Computed values

Task: estimate the PBE result for Cd₂AsCl [P3m1] (remark: without LO-TO splitting).
Answer: top zone-centre optical mode 198 cm-1

Q: What does PBE give for Rb₂TeF₆ [Fm3̄m] (remark: without LO-TO splitting)?
A: The top zone-centre optical mode is 499 cm-1.

Task: estimate the PBEsol result for ScAl₃N₄ [P3m1] (P = 4 GPa) (remark: without LO-TO splitting).
Answer: top zone-centre optical mode 813 cm-1

Task: estimate the PBE result for Rb₂PdC₂ [P3̄m1] (under biaxial strain of -1.5% in the (0001) plane) (remark: without LO-TO splitting).
Answer: top zone-centre optical mode 1830 cm-1
Experiment gives unstrained Rb2PdC2 (P-3m1) a highest zone-centre phonon of 1842 cm⁻¹ (powder, Raman).

Task: estimate the SevenNet-l3i5 (machine-learned potential) result for BaYAs [I4/mmm] (remark: without LO-TO splitting).
Answer: top zone-centre optical mode 166 cm-1

Task: estimate the r2SCAN result for CdAs₂ [I4₁22] (remark: without LO-TO splitting).
Answer: top zone-centre optical mode 257 cm-1

Task: estimate the PBE result for Na3BiO4 [Cmmm] (remark: doubtful: the result may have an error that comes from the set-up or the analysis; without LO-TO splitting).
Answer: top zone-centre optical mode 527 cm-1

Q: What does MACE-MPA-0 (machine-learned potential) give for In₂GaAlS₆ [Cm] (remark: without LO-TO splitting)?
A: The top zone-centre optical mode is 357 cm-1.